DFT results

TaNbN2 (Pmma), +1% uniaxial strain along [010] by LAK -> electronic density of states near the Fermi level (within about 0.2 eV) 0.145 states/eV per atom
YSi2 (P6/mmm), +3% biaxial strain in the (0001) plane, other dimensions held by DFT (PBEsol) -> electronic density of states near the Fermi level (within about 0.2 eV) 0.595 states/eV per atom, strain energy 22.54 meV per atom, avg. in-plane stress (+ = tension) 6.217 GPa
A15 Mo3Ga by DFT (PBE) -> electronic density of states near the Fermi level (within about 0.2 eV) 0.449 states/eV per atom
PdPt3SiGe3 (Pm), -1.6% (010) biaxial strain by r2SCAN meta-GGA -> electronic density of states near the Fermi level (within about 0.2 eV) 0.220 states/eV per atom
rock-salt mercury(II) sulfide (Fm-3m) by r2SCAN meta-GGA -> electronic density of states near the Fermi level (within about 0.2 eV) 0.410 states/eV per atom, mean Fermi velocity ⟨vF⟩ 5.144 10⁵ m/s, Hill-averaged shear modulus GH 15.77 GPa, Young's modulus (Voigt–Reuss–Hill average) 44.30 GPa, C11 87.54 GPa, C12 72.03 GPa
ZnSnAsSb (R3m), under uniaxial strain of -2% in the [1-100] direction by DFT (PBEsol) -> electronic density of states near the Fermi level (within about 0.2 eV) 0.064 states/eV per atom, strain energy 2.623 meV per atom, uniaxial stress σ (positive in tension) -1.485 GPa
Ga2NP (P3m1), on the lattice of Al2NP by MS2 -> electronic density of states near the Fermi level (within about 0.2 eV) 0.062 states/eV per atom
Ti2PdCu (Pmm2), on the lattice of Ti2PdAu by DFT (PBEsol) -> electronic density of states near the Fermi level (within about 0.2 eV) 1.121 states/eV per atom, mean Fermi velocity ⟨vF⟩ 2.414 10⁵ m/s
TiRh (P-6m2), cell parameters taken from TiCo by revPBE -> electronic density of states near the Fermi level (within about 0.2 eV) 1.078 states/eV per atom, mean Fermi velocity ⟨vF⟩ 3.092 10⁵ m/s
WPtSe4 (P2/m) by DFT (PBEsol) -> electronic density of states near the Fermi level (within about 0.2 eV) 0.553 states/eV per atom
FeNiTe2 (P-3m1), -4.5% biaxial (10-10) strain at constant perpendicular cell length by DFT (PBE) -> electronic density of states near the Fermi level (within about 0.2 eV) 0.793 states/eV per atom, mean Fermi velocity ⟨vF⟩ 3.519 10⁵ m/s
Sc2AuSn (F-43m) by DFT (PBEsol) -> electronic density of states near the Fermi level (within about 0.2 eV) 1.954 states/eV per atom, mean Fermi velocity ⟨vF⟩ 1.387 10⁵ m/s
Ti3Al5 (Pmmm) by DFT (PBEsol) -> electronic density of states near the Fermi level (within about 0.2 eV) 0.581 states/eV per atom
hcp elemental lithium, under uniaxial strain of +1% in the [11-20] direction by r2SCAN+rVV10 -> electronic density of states near the Fermi level (within about 0.2 eV) 0.456 states/eV per atom, mean Fermi velocity ⟨vF⟩ 8.430 10⁵ m/s, strain energy 0.063 meV per atom, uniaxial stress σ (positive in tension) 0.049 GPa
rutile vanadium(IV) oxide by DFT (PBEsol) -> electronic density of states near the Fermi level (within about 0.2 eV) 0.777 states/eV per atom
Au2Bi2PNCl2 (R3m), at 4.5 GPa by rVV10 -> electronic density of states near the Fermi level (within about 0.2 eV) 0.299 states/eV per atom
MoReS4, sheet by DFT (PBEsol) -> electronic density of states near the Fermi level (within about 0.2 eV) 0.490 states/eV per atom
Ta2TiVC4 (C2/m), +1.2% uniaxial strain along [010] by DFT (PBEsol) -> electronic density of states near the Fermi level (within about 0.2 eV) 0.416 states/eV per atom, strain energy 2.173 meV per atom, uniaxial stress σ (positive in tension) 5.959 GPa
ordered PtS0.5Se1.5 (P3m1), under uniaxial strain of +1.2% in the [11-20] direction by DFT (PBE) (remark: doubtful) -> electronic density of states near the Fermi level (within about 0.2 eV) 0.211 states/eV per atom
WVO4 (Cmmm), under uniaxial strain of -1% in the [010] direction by DFT (PBE) -> electronic density of states near the Fermi level (within about 0.2 eV) 0.451 states/eV per atom, spin polarization near the Fermi level 59.42 %, maximum local spin moment 1.672 Bohr magnetons, strain energy 1.474 meV per atom, uniaxial stress σ (positive in tension) -3.957 GPa
TiTaSi4 (F222), pressurized to 4 GPa by WC -> electronic density of states near the Fermi level (within about 0.2 eV) 0.254 states/eV per atom
RuCo2Si6 (P-3m1), under uniaxial strain of +3% in the [0001] direction by TPSS -> electronic density of states near the Fermi level (within about 0.2 eV) 0.329 states/eV per atom
W3GeSi5 (Fmm2), -1% uniaxial strain along [001] by r2SCAN meta-GGA (remark: doubtful) -> electronic density of states near the Fermi level (within about 0.2 eV) 0.071 states/eV per atom
YCd (Pm-3m) by DFT-LDA -> electronic density of states near the Fermi level (within about 0.2 eV) 1.213 states/eV per atom, mean Fermi velocity ⟨vF⟩ 2.788 10⁵ m/s
Si2CGe (Cm), +1% biaxial strain in the (010) plane by DFT (PBEsol) (remark: doubtful: the k-mesh, or the interpolation on it, may be too coarse) -> electronic density of states near the Fermi level (within about 0.2 eV) 0.148 states/eV per atom
TaRuIrCo (Pmmm), -0.8% uniaxial strain along [100] by r2SCAN meta-GGA -> electronic density of states near the Fermi level (within about 0.2 eV) 0.817 states/eV per atom, mean Fermi velocity ⟨vF⟩ 3.942 10⁵ m/s, strain energy 0.663 meV per atom, uniaxial stress σ (positive in tension) -1.885 GPa
fcc cobalt metal by DFT (PBEsol) -> electronic density of states near the Fermi level (within about 0.2 eV) 1.145 states/eV per atom, mean Fermi velocity ⟨vF⟩ 3.726 10⁵ m/s, spin polarization near the Fermi level -73.60 %, Hill-averaged shear modulus GH 116.0 GPa, Young's modulus (Voigt–Reuss–Hill average) 300.0 GPa, C11 333.7 GPa [observed: Young's modulus = 199.7 GPa (β (fcc), 298 K), C11 = 225 GPa (298 K); Co (P63/mmc): shear modulus = 76.532 GPa]
Ge5C3 (Pm), at 3 GPa by DFT (PBEsol) -> electronic density of states near the Fermi level (within about 0.2 eV) 0.297 states/eV per atom
Co3Ti2Si4 (P-3m1), cell parameters taken from Co3V2Si4 by r2SCAN meta-GGA -> electronic density of states near the Fermi level (within about 0.2 eV) 0.606 states/eV per atom
ordered TaAs0.5P0.5 (Imm2), -1% (001) biaxial strain by DFT (PBE) -> electronic density of states near the Fermi level (within about 0.2 eV) 0.140 states/eV per atom, strain energy 3.807 meV per atom, avg. in-plane stress (+ = tension) -3.603 GPa
T-lanthanum copper oxide (I4/mmm) by DFT-LDA -> electronic density of states near the Fermi level (within about 0.2 eV) 0.174 states/eV per atom
L12 Fe3Pt (Pm-3m) by revPBE -> electronic density of states near the Fermi level (within about 0.2 eV) 1.128 states/eV per atom, mean Fermi velocity ⟨vF⟩ 3.099 10⁵ m/s, spin polarization near the Fermi level -62.95 %, maximum local spin moment 2.696 Bohr magnetons [observed: ordered moment = 2.7 μB (ordered fcc, for Fe)]